DFT results

AuGaGeSe4 (I-4); PET-OMat-S+D3(BJ) (machine-learned potential); shear modulus (Hill average): 20.81 GPa; Young's modulus (Hill average): 53.37 GPa; elastic constant C11: 57.38 GPa; elastic constant C12: 30.82 GPa; elastic constant C13: 33.07 GPa; elastic constant C33: 59.74 GPa
Cu2InGaO4 (P-3m1); AM05; shear modulus (Hill average): 43.69 GPa; Young's modulus (Hill average): 118.8 GPa; elastic constant C11: 184.0 GPa; elastic constant C12: 83.75 GPa; elastic constant C13: 106.2 GPa
lonsdaleite (C) (No. 194); DFT-r2SCAN; shear modulus (Hill average): 555.8 GPa; Young's modulus (Hill average): 1182 GPa; elastic constant C11: 1247 GPa; elastic constant C12: 93.92 GPa; elastic constant C13: 7.93 GPa; vs measured: C (diamond, Fd-3m): shear modulus = 533.4 GPa (isotropic average), Young's modulus = 1100 GPa (bulk)
monoclinic NiPt3Si4 (No. 6); MACE-MPA-0 (machine-learned potential); shear modulus (Hill average): 71.05 GPa; Young's modulus (Hill average): 188.2 GPa
α-quartz GeO2 (No. 154); rigid-ion Morse (force field); shear modulus (Hill average): 21.42 GPa; Young's modulus (Hill average): 37.32 GPa; elastic constant C11: 49.61 GPa; elastic constant C12: -11.03 GPa; elastic constant C13: -6.17 GPa; elastic constant C33: 36.95 GPa; vs measured: C11 = 64 GPa (single crystal, Brillouin scattering), C12 = 25.1 GPa (single crystal, Brillouin scattering), C13 = 32 GPa (single crystal, Brillouin scattering), C33 = 118.8 GPa (single crystal, Brillouin scattering); GeO2 (amorphous, vitreous): Young's modulus = 45 GPa (77 K); GeO2 (rutile structure, P42/mnm): shear modulus = 150.8 GPa (298 K, isotropic average)
Mg10TlIn (C2); PET-MAD-S 1.6 (machine-learned potential); shear modulus (Hill average): 18.22 GPa; Young's modulus (Hill average): 47.52 GPa; Poisson's ratio (Hill average): 0.304; longitudinal speed of sound in a polycrystal: 4.341 km/s; transverse speed of sound in a polycrystal: 2.305 km/s; elastic Debye temperature: 270.9 K
rhombohedral HgBe3S2Te2 (No. 160); MACE-MPA-0 (machine-learned potential); shear modulus (Hill average): 25.69 GPa; Young's modulus (Hill average): 66.66 GPa; elastic constant C11: 86.06 GPa; elastic constant C12: 39.37 GPa; elastic constant C13: 30.73 GPa; elastic constant C33: 123.2 GPa
cubic HfRb4Se4 (No. 215); DFT-PBEsol; shear modulus (Hill average): 7.51 GPa; Young's modulus (Hill average): 19.43 GPa; elastic constant C11: 30.22 GPa; elastic constant C12: 8.51 GPa; elastic constant C44: 5.84 GPa
purple plague (Al2Au) (No. 225); MACE-MPA-0 (machine-learned potential); shear modulus (Hill average): 48.05 GPa; Young's modulus (Hill average): 125.4 GPa; elastic constant C11: 155.4 GPa; elastic constant C12: 82.94 GPa; elastic constant C44: 58.01 GPa
ZnSiN2 (P3m1); MACE-MPA-0 (machine-learned potential); shear modulus (Hill average): 87.15 GPa; Young's modulus (Hill average): 222.3 GPa; elastic constant C11: 289.1 GPa; elastic constant C12: 105.1 GPa; elastic constant C13: 76.16 GPa; elastic constant C33: 401.6 GPa
In2GaAlSb4 (Cm); SevenNet-0 (machine-learned potential); shear modulus (Hill average): 13.20 GPa; Young's modulus (Hill average): 35.58 GPa; Poisson's ratio (Hill average): 0.347; Vickers hardness (empirical estimate): 1.994 GPa; longitudinal speed of sound in a polycrystal: 3.336 km/s; transverse speed of sound in a polycrystal: 1.613 km/s
rhombohedral AlGa4N5 (No. 160); SevenNet-0+D3(BJ) (machine-learned potential); shear modulus (Hill average): 90.52 GPa; Young's modulus (Hill average): 234.8 GPa; elastic constant C11: 346.1 GPa; elastic constant C12: 132.4 GPa; elastic constant C13: 101.3 GPa; elastic constant C33: 372.8 GPa
Pt2Zn3 (P63/mmc), on the lattice of Pt2Sn3; PET-OMat-S (machine-learned potential); shear modulus (Hill average): 15.47 GPa; Young's modulus (Hill average): 38.05 GPa; elastic constant C11: 42.89 GPa; elastic constant C12: 5.50 GPa; elastic constant C13: 10.87 GPa; elastic constant C33: 82.57 GPa
trigonal MoWS3Se (No. 156); PBE+D3(BJ); shear modulus (Hill average): 46.45 GPa; Young's modulus (Hill average): 111.5 GPa; elastic constant C11: 229.6 GPa; elastic constant C12: 49.39 GPa; elastic constant C13: 11.22 GPa
monoclinic PtHfSe4 (No. 10); PBE+D3(BJ); shear modulus (Hill average): 22.69 GPa; Young's modulus (Hill average): 57.01 GPa
calcite-type VBO3; MACE-MPA-0 (machine-learned potential); shear modulus (Hill average): 73.98 GPa; Young's modulus (Hill average): 196.9 GPa; elastic constant C11: 345.2 GPa; elastic constant C12: 185.9 GPa; elastic constant C13: 118.0 GPa; elastic constant C33: 254.8 GPa